| Crystal | Symmetry | Case | Theory | Remark | Result | lab value |
|---|---|---|---|---|---|---|
| HfO2 | P42/nmc | +3% uniaxial strain along [001], other dimensions held | GGA-PBEsol | - | σ (uniaxial, tension positive) 8.560 GPa | - |
| Sc5BN6 | P3m1 | - | SevenNet-0 (machine-learned potential) | - | lowest optical-branch frequency at the BZ center (negative for an imaginary mode) -396.9 1/cm | - |
| Sr2ZrHfO6 (strontium zirconium hafnium oxide) | P4/mmm | using the Ba2ZrHfO6 cell parameters | AM05 | - | calculated minimum direct band gap 3.432 eV | - |
| intermetallic Mn2AuZn | P4/mmm | [110] axis strained uniaxially by +0.75% | GGA-PBE | not the ground state | mean lateral strain ε_lat -0.232 % | - |
| trigonal SbI3 | - | biaxially strained by +1% in the (0001) plane, cell otherwise fixed | PBE+D3(BJ) | - | static k value 16 | unstrained SbI3 (R-3): static permittivity = 9.1 (293 K, at 375 MHz) |
| In3P2As | Imm2 | - | GFN1-xTB (tight binding) | - | average volume per atom 27 A^3/atom | - |
| SnGeS2 | Pmn21 | +1.5% shear strain between [001] and [010] | DFT-LDA | - | directionally averaged hole effective mass (harmonic mean) 0.301 m₀ | - |
| Li2PdI6 (lithium palladium iodide) | I4/mmm | - | MACE-MPA-0 (machine-learned potential) | doubtful: it relaxed to a cell whose proportions differ from the given one's by over 8%; without LO-TO splitting | highest optical phonon frequency at Γ 190 1/cm | - |
| intermetallic BaMg2Bi2 | P-3m1 | [0001] axis strained uniaxially by +1.2% | DFT-LDA | - | strain energy E_s 0.779 meV atom⁻¹; σ (uniaxial, tension positive) 0.640 GPa | - |
| ZrMoCN | P3m1 | - | GGA-PBEsol | - | average volume per atom 11 A^3/atom | - |
| CuTaTe3 (copper tantalum telluride) | Amm2 | - | GGA-PBEsol | - | average volume per atom 24 A^3/atom | - |
| K3RbSeTe4 | Imm2 | (001) plane strained biaxially by -1.5% | GGA-PBE | - | average volume per atom 42 A^3/atom | - |
| matlockite-type YOCl | - | +3.38% [001]/[100] shear strain | GGA-PBE | - | avg. NN distance r_NN 2.509 Å; d_min(O–first shell) 2.248 Å; maximum first-shell O–neighbour separation r_max 2.252 Å | - |
| Cr3SiO8 | Pmmm | [001] axis strained uniaxially by +0.8% | GGA-PBE | - | DOS within ~0.4 eV of E_F 0.319 states/eV per atom; spin polarisation in the vicinity of the Fermi level 99.40 %; max. atomic spin moment m_s 1.769 Bohr magnetons; strain energy E_s 0.764 meV atom⁻¹; σ (uniaxial, tension positive) 3.453 GPa | - |
| Mg2SnCdS4 (magnesium tin cadmium sulfide) | P4/mmm | - | AM05 | - | calculated bandgap 0.0 eV | - |
| TaSe2 | - | sheet | r²SCAN+rVV10 | - | DOS within ~0.2 eV of E_F 0.592 states/eV per atom | - |
| RuCoPdNi | Pmmm | -3% biaxial strain in the (001) plane | GGA-PBE | doubtful | strain energy E_s 24.27 meV atom⁻¹ | - |
| InGa2Sb3 (indium gallium antimonide) | Cmc2_1 | - | SevenNet-l3i5 (machine-learned potential) | - | modulus of rigidity (Hill average) 15.94 GPa; Hill-averaged Young's modulus 41.16 GPa; Poisson's ratio (Hill) 0.291; empirical-model Hv 2.406 GPa; longitudinal acoustic velocity (polycrystalline average) 3.171 km s⁻¹; v_t (polycrystal) 1.721 km s⁻¹ | - |
| CsLaMnO4 | P4/nmm | - | PBE+U | - | lattice parameter a 3.910 Å; cell length c 14.98 Å | - |
| B4N3P | P3m1 | - | PET-OMAD-S (machine-learned potential) | - | formation energy -0.8 eV atom⁻¹ | - |
| intermetallic PdAuSn8 | C222 | - | r²SCAN+rVV10 | doubtful | DOS within ~0.2 eV of E_F 0.402 states/eV per atom | - |
| Ni2GeSi | Pmn21 | -1% biaxial strain in the (010) plane | GGA-PBE | - | DOS within ~0.2 eV of E_F 0.260 states/eV per atom | - |
| wurtzite ZnTe | P63mc | - | GGA-PBEsol | - | theoretical density 5.731 g/cc; avg. NN distance r_NN 2.627 Å; lattice parameter a 4.281 Å; cell length c 7.046 Å; average nearest-neighbor distance at the 4-coordinate Zn site 2.628 Å | a = 4.31, c = 7.09 Å (wurtzite, 298 K); ZnTe (F-43m): density = 5.72 g/cm³ |
| CaMnF4 (calcium manganese fluoride) | I4/mcm | (001) plane strained biaxially by -2.4% | PBEsol+U | - | max. atomic spin moment m_s 4.728 Bohr magnetons | - |
| ZnGeN2 | R3m | [0001] axis strained uniaxially by +2% | PBE+D3 | - | average volume per atom 12 A^3/atom | unstrained ZnGeN2 (Pna21): volume = 11.40 Å³/atom (diffraction) |
| Na2ZnSe2 (sodium zinc selenide) | Ibam | - | GGA-PBEsol | - | directionally averaged hole effective mass (harmonic mean) 0.505 m₀ | - |
| NbV3O8 (niobium vanadium oxide) | Cmmm | - | r²SCAN | - | DOS within ~0.4 eV of E_F 0.377 states/eV per atom; spin polarisation in the vicinity of the Fermi level 99.71 %; max. atomic spin moment m_s 1.394 Bohr magnetons | - |
| In5Ga3O12 | P1 | - | GGA-PBE | - | calculated bandgap 1.1 eV | - |
| Cd2STe | R3m | - | GGA-PBE | - | average volume per atom 31 A^3/atom | - |
| intermetallic PtNi6Al | P4/mmm | - | PET-OMat-S (machine-learned potential) | without LO-TO splitting | highest optical phonon frequency at Γ 322 1/cm | - |
| AuGaO2 | P4mm | - | r²SCAN | - | Fermi velocity averaged over the Fermi surface 2.196 10⁵ m/s | - |
| InAlAsP | Pmm2 | [100] axis strained uniaxially by +2% | LAK | - | calculated minimum direct band gap 1.864 eV | - |